At the MACE-MPA-0 (machine-learned potential) level, tetragonal ZrCoF₆ (I4/m) (remark: without LO-TO splitting) shows an ω_max(Γ) of 608 1/cm. According to HISS, monoclinic V₂Ti₃N₄ (C2/m) (under an applied pressure of 16 GPa) has an average DOS within approximately ±0.2 eV of the Fermi level of 0.135 states/eV per atom. According to BLYP, tetragonal Al₃NiRhPt (P4mm) (+2.4% uniaxial deformation along [110], cell otherwise fixed) has an average DOS within approximately ±0.2 eV of the Fermi level of 0.400 states/eV per atom. At the LDA level, tetragonal CoPt₇ (I4/mmm) (remark: not the ground state) shows an average DOS within approximately ±0.4 eV of the Fermi level of 1.499 states/eV per atom and a maximum local spin moment of 1.987 μ_B. At the M08-HX level, ZnO (P3m1) shows a strong-absorption onset (α = 10 μm⁻¹) of 6.019 eV, a power reflection coefficient at 589 nm of 6.910 %, a n(589 nm) of 1.713, an imaginary refractive index (589 nm) of 0.000, a n(193 nm) of 1.938 and an imaginary refractive index (193 nm) of 0.312. In experiments on ZnO (wurtzite, P63mc), the refractive index is 2.008 (one of two listed values). At the r²SCAN level, monoclinic WMg₃N₄ (C2/m) ((001) in-plane biaxial strain of +1%) shows a directional harmonic mean hole mass ⟨1/mh*⟩⁻¹ of 0.823 m₀, a strain energy Es of 0.859 meV atom⁻¹ and a mean biaxial stress (tension positive) of 1.288 GPa. At the r²SCAN level, monoclinic PtCo₂Ti₃Si₃ (Cm) shows a unit-cell edge length a of 13.09 Å, a b-axis lattice constant of 3.854 Å, a lattice constant c of 5.361 Å, a calculated density of 6.768 g/cm³, an avg. NN distance rNN of 2.361 Å and a lattice angle β of the conventional cell of 101.0 deg. At the PET-OMat-S (machine-learned potential) level, rhombohedral InHf₂N (R3̄m) shows a volume of 17 Å³ per atom. At the LDA level, monoclinic Ga₂AgS₃I (Cm) shows a calculated band gap of 0.9 eV. According to Stillinger-Weber (force field), orthorhombic Hg₄SSe₃ (Pmm2) has a lowest q = 0 optical phonon frequency ν_opt (minus sign if imaginary) of 46.69 1/cm. At the PBEsol level, orthorhombic NiPtFe₃Mn (Pmm2) (remark: doubtful) shows an average DOS within approximately ±0.2 eV of the Fermi level of 0.943 states/eV per atom, a DOS spin polarization near EF of -14.37 %, a maximum local spin moment of 2.590 μ_B, a MAE (positive for easy axis) of 0.030 meV atom⁻¹, a magnetocrystalline anisotropy energy density (positive for an easy axis) of 0.411 MJ/m³ and a mL (most magnetic element) of 0.058 μ_B. At the PET-OMat-S+D3(BJ) (machine-learned potential) level, trippkeite CuAs₂O₄ ((110) in-plane biaxial strain of -1.5%) shows a strain energy Es of 2.016 meV atom⁻¹ and a mean biaxial stress (tension positive) of -1.368 GPa. At the PET-OMat-S (machine-learned potential) level, tetragonal Mo₃V₄ (I4/mmm) shows a volume of 14 Å³ per atom. According to r²SCAN, wurtzite MgS has a volume of 23 Å³ per atom. In the lab, MgS (Fm-3m) shows a volume of 17.61 Å³/atom (diffraction). According to MS1, NbRu2Al (Fm-3m) has a volume of 15 Å³ per atom. When it is measured, the volume is 14.43 Å³/atom (diffraction). According to r²SCAN, rhombohedral In₂CO (R3̄m) has a formation energy of -0.2 eV atom⁻¹. According to PBEsol, monoclinic Ge₁₀SiC (Cm) (under an applied pressure of 2 GPa) has a volume of 20 Å³ per atom. According to PET-OMAD-S (machine-learned potential), hexagonal AuSrAs (P6̄m2) has a volume of 24 Å³ per atom. At the r²SCAN level, cubic InCuCo₄ (F4̄3m) shows an average DOS within approximately ±0.2 eV of the Fermi level of 0.936 states/eV per atom, a DOS spin polarization near EF of -57.93 % and a maximum local spin moment of 1.916 μ_B. At the r²SCAN level, orthorhombic TeO₂ (Fdd2) (remark: doubtful: it relaxed to a cell whose proportions differ from the given one's by over 8%) shows a me* of 0.67 m₀. At the TASK level, rhombohedral Pb₃MgS₃Se (R3m) ((0001) in-plane biaxial strain of +4.5%) shows a strong-absorption onset (α = 10 μm⁻¹) of 2.983 eV, a power reflection coefficient at 589 nm of 28.17 %, a n(589 nm) of 3.262, an imaginary refractive index (589 nm) of 0.038, a n(193 nm) of 1.093 and an imaginary refractive index (193 nm) of 1.779. According to r²SCAN, orthorhombic RuCrP (Pnma) ((001) in-plane biaxial strain of +0.8%) (remark: doubtful: the gap is so narrow that the bands may be crossed or inverted) has a calculated smallest valence-to-conduction band gap at the same k-point of 0.261 eV. According to r²SCAN, Cr2B3 (Cmcm) has a maximum distance from B to its first-shell neighbors of 1.763 Å. At the PBEsol level, Cd2MgSSe2 (P-3m1) shows a GH of 37.34 GPa, an E_VRH of 95.67 GPa, an elastic stiffness c11 of 122.6 GPa, an elastic stiffness c12 of 46.36 GPa and an elastic stiffness c13 of 49.87 GPa. According to optPBE-vdW, orthorhombic Br₃F (Cmc2₁) has a volume of 29 Å³ per atom. At the r²SCAN level, hexagonal ZnCuRhY₃Mg₃ (P6̄2c) shows a volume of 21 Å³ per atom. At the SevenNet-0 (machine-learned potential) level, monoclinic Be₄RbAs₂P (C2/m) shows a bulk modulus K of 44 GPa. At the PBEsol level, gamma-MnS (P63mc) (at 1 GPa) (remark: not the ground state) shows a magnetization M of 2.4 Bohr magnetons per atom. According to rVV10, CaSb2RuO6 (R3) (-4.5% uniaxial strain along [0001]) has an average DOS within approximately ±0.2 eV of the Fermi level of 0.423 states/eV per atom, a DOS spin polarization near EF of -92.88 % and a maximum local spin moment of 1.321 μ_B. At the HSE06 level, tetragonal Cd₂Pb₃S₅ (I4/mmm) shows a formation energy of -0.6 eV atom⁻¹. At the r2SCAN+rVV10 level, monoclinic Mo₂W₂Se₃Te₅ (Cm) (under an applied pressure of 4 GPa) shows a maximum distance from Mo to its first-shell neighbors of 2.703 Å and a volume strain εV of -7.373 %. At the r²SCAN level, cubic Xe (Im3̄m) (remark: doubtful: it includes the strain energy of another functional's geometry) shows a total energy relative to the hexagonal close-packed (A3) phase of 6.84 meV atom⁻¹.